Calculated properties

Pd2Ga2Al, film with its surfaces parallel to the (10-10) planes, about 11 Å thick (on the ordered crystal's own axes), with Tl for the outermost Ga | WC | calculated band gap 0.00 eV
BaMg2Ag2Ga2(10-11) slab (R-3m, rhombohedral), 11.6 Å film | HISS | calculated band gap 0.00 eV
K2NaTiOF5 (I4mm), (100) surface, 8.8 Å film | DFT-HSE06 | calculated band gap 5.92 eV
Sc2Se3 (Fddd), (001) surface, 11.4 Å film | DFT-HSE06 | calculated band gap 2.02 eV; vs experiment: bulk Sc2Se3 (Fddd): band gap 2.13 eV
Cs2MgI4(100) slab (I4/mmm, tetragonal), 11.6 Å film | DFT-HSE06 | calculated band gap 3.46 eV
BaCaSb(100) slab (P4/nmm, tetragonal), 9.9 Å film | DFT-r2SCAN | calculated band gap 0.00 eV
Ti3Sb(101) slab (I4/mcm, tetragonal), 11.6 Å film | r2SCAN+SOC | calculated band gap 0.00 eV; vs experiment: bulk Ti3Sb (Pm-3n): band gap 0 eV (a metal, no gap)
Zr4N5(001) slab (C2/m, monoclinic), 20.4 Å film | DFT-r2SCAN | calculated band gap 0.00 eV
PbSn2S2Se (Cmc21) | HISS | calculated band gap 0.62 eV
CdInGaSiAs4 (I-4, tetragonal) | WC | calculated band gap 0.21 eV
Mo4BSi(101) slab (P4/mcc, tetragonal), 9.2 Å film | DFT-HSE06 | calculated band gap 0.00 eV
LaRuIrB2 (I-4m2) | DFT-HSE06 | calculated band gap 0.00 eV
KCaAs (P4/nmm, tetragonal) | r2SCAN+D3(BJ) | calculated band gap 1.86 eV
RhAuCu2(110) slab (P4/mmm, tetragonal), 3.9 Å film | TM | calculated band gap 0.00 eV
Pd8AuZn2 (C2/m) | DFT-PBEsol | calculated band gap 0.00 eV
MgPbSnSe3(11-20) slab (P3m1, trigonal), 8.3 Å film | DFT (LDA) | calculated band gap 1.24 eV
AgCuO2(010) slab (P21/c, monoclinic), 6.5 Å film | DFT-r2SCAN | calculated band gap 0.15 eV
PtCoCu2Al4 (I4/mmm, tetragonal) | DFT-r2SCAN | calculated band gap 0.00 eV
ordered In0.25Al0.75Sb (Cm, monoclinic) | DFT-HSE06 | calculated band gap 1.54 eV
Rb3HCl2, film with its surfaces parallel to the (11-20) planes, about 9 Å thick ({110} on the underlying cubic axes), with Cs for the outermost Rb | DFT-HSE06 | calculated band gap 3.57 eV
ZnHg2S3 (P1) | HSE06+D3(BJ) | calculated band gap 1.83 eV
IrGaGe2 (Cmcm, orthorhombic) | DFT-r2SCAN | calculated band gap 0.00 eV
Bi2OSF2 (Pmc21, orthorhombic) | HISS+SOC | calculated band gap 3.08 eV
Mg3La (P63/mmc), (0001) surface, 5.2 Å film | DFT-PBEsol | calculated band gap 0.00 eV; vs experiment: bulk Mg3La (Fm-3m): band gap 0 eV (a metal, no gap)